Calculated properties

crystal  symmetry  case  method  remark  result  measured
orthorhombic ordered CdZnSn$_{0.5}$Ge$_{0.5}$O$_{4}$  Pmm2, No. 25  -  mBJ  doubtful  hole effective mass (harmonic mean over directions) 3.211 m0  -
trigonal ZrSiC$_{2}$  P3m1, No. 156  neutral missing Zr atom (site 2 of 3), 36-atom cell  r2SCAN+rVV10  doubtful  M$_{tot}$ per cell 0.483 μ_B; maximum spin magnetic moment on a single atom 0.080 μ_B  -
cubic Ag$_{3}$Li  Pm$\bar{3}$m, No. 221  -  optB88-vdW  -  density of electronic states g(E) within roughly 0.4 eV on either side of the Fermi level 0.289 states/eV per atom  -
wurtzite CdTe  P6$_{3}$mc, No. 186  (11$\bar{2}$0) surface, 11.7 Å film  revPBE+D3(BJ)  doubtful: it includes the strain energy of another functional's geometry  surface energy σ 0.40 J m-2  -
rhombohedral ordered Ga$_{0.75}$Al$_{0.25}$P$_{0.75}$As$_{0.25}$  R3m, No. 160  (11$\bar{2}$0) surface, 9.7 Å film  vdW-DF-C09  -  IP 5.22 eV  -
orthorhombic Al$_{2}$Ti  Cmcm, No. 63  neutral missing Al atom (next to 8 Al and 4 Ti), 36-atom cell  DFT-r2SCAN  -  density of electronic states g(E) within roughly 0.4 eV on either side of the Fermi level 0.676 states/eV per atom  -
monoclinic HfSi$_{3}$O$_{8}$  C2/m, No. 12  neutral missing Si atom (site 2 of 2), 24-atom cell, from the pure elements  MACE-MPA-0 (machine-learned potential)  -  defect formation energy 12.63 eV  -
Ge5Si3  P3m1  neutral Ge-on-Si antisite (site 3 of 3), 32-atom cell  DFT-PBE  -  average outward displacement of the defect's nearest neighbors 0.038 Å; largest displacement of a host atom 0.044 Å  -
Gd8O8SeS3  P-3m1  -  DFT-PBE  -  density ρ 7.371 g/cm^3; average nearest-neighbor distance 2.434 Å; cell length a 7.759 Å; unit-cell parameter c 6.747 Å; average distance from Se to its 6 nearest neighbors 2.964 Å; average distance from S to its 6 nearest neighbors 2.938 Å  -
orthorhombic Ti$_{2}$WNbO$_{8}$  Cmmm, No. 65  neutral missing O atom (next to 1 Nb and 2 Ti), 24-atom cell  DFT-PBEsol  -  density of electronic states g(E) within roughly 0.4 eV on either side of the Fermi level 0.517 states/eV per atom  -
trigonal ordered In$_{0.5}$Ga$_{0.5}$Se$_{0.5}$S$_{0.5}$  P3m1, No. 156  -  HSE06@PBE  -  calculated band gap 1.29 eV  -
monoclinic ordered Zr$_{0.75}$Ti$_{0.25}$PtSi  Pm, No. 6  neutral missing Zr atom (next to 6 Pt, 5 Si and 4 Zr), 24-atom cell, from the pure elements  DFT-r2SCAN  -  defect formation energy 3.90 eV  -
rhombohedral ZnCaO$_{2}$  R$\bar{3}$m, No. 166  (11$\bar{2}$0) surface, 8.0 Å film  PET-MAD-S 1.6 (machine-learned potential)  -  surface energy σ 1.45 J m-2  -
trigonal Mg$_{2}$SrCS  P3m1, No. 156  neutral S self-interstitial, 30-atom cell  PBE+D3(BJ)  -  calculated widest band gap in the vicinity of the Fermi level 1.045 eV; calculated highest occupied to lowest unoccupied eigenvalue gap 1.045 eV  -
tetragonal ordered Si$_{0.5}$Ge$_{0.5}$  I$\bar{4}$m2, No. 119  substitutional In impurity at the Si site (next to 2 Ge and 2 Si), 1 in 15  SCAN  doubtful: it includes the strain energy of another functional's geometry  substitution energy 0.94 eV  -
orthorhombic Al$_{4}$TaTi  Amm2, No. 38  (010) surface, 5.9 Å film  optB88-vdW  -  density of electronic states g(E) within roughly 0.2 eV on either side of the Fermi level 0.632 states/eV per atom  -
monoclinic BiS$_{2}$  C2/m, No. 12  (001) surface, 13.2 Å film  DFT (LDA)  -  IP 4.98 eV  -
monoclinic HfSiO$_{4}$  P2$_{1}$/c, No. 14  -  DFT-PBEsol  -  average distance from Si to its 6 nearest neighbors 1.829 Å  -
GaSb  -  (110) surface, 6.6 Å film  DFT-HSE06  -  calculated E$_{g}$^dir 1.065 eV  bulk GaSb (zincblende, F-43m): band gap 0.7 eV (300 K)
triclinic ordered Ga$_{0.5}$Al$_{0.5}$P  P1, No. 1  -  DFT-PBE  -  cell length a 3.886 Å; lattice parameter b 6.391 Å; unit-cell parameter c 10.27 Å  -
K3P  P63/mmc  (0001) surface, 19.4 Å film  PBE0@PBE  -  calculated E$_{g}$^dir 1.762 eV  -
Sc2YGaN4  Pmmm  -  DFT-PBEsol  doubtful  effective mass of electrons 0.21 m0  -
Ga$_{3}$TeSe$_{2}$  -  free-standing 2D crystal  DFT-PBE  -  cell length a 3.934 Å; lattice parameter b 10.35 Å; average nearest-neighbor distance 2.517 Å; thickness t measured between outermost atomic centres 5.242 Å; average distance from Se to its 3 nearest neighbors 2.517 Å  -
orthorhombic Ge$_{5}$Si  Imm2, No. 44  neutral Si self-interstitial, under -0.75% of biaxial strain in the (001) plane, 54-atom cell  DFT-PBEsol  -  largest displacement of a host atom 0.131 Å  -